Task: estimate the r2SCAN+SOC result for monoclinic CdK2SiS3Te (space group Cm).
Answer: volume 29 Å³ per atom

Task: estimate the SCAN result for B2 CuPd (space group Pm-3m).
Answer: volume 13 Å³ per atom
Experiment gives it a volume of 13.34 Å³/atom (diffraction).

Q: What does HISS give for BaCdIn3 (space group I-4m2) (+1% uniaxial strain along [100])?
A: The volume is 29 Å³ per atom.

Q: What does PBEsol give for Au3NbSe2Te2 (space group Cmm2) (remark: doubtful: two programs disagree under PBEsol)?
A: The volume is 28 Å³ per atom.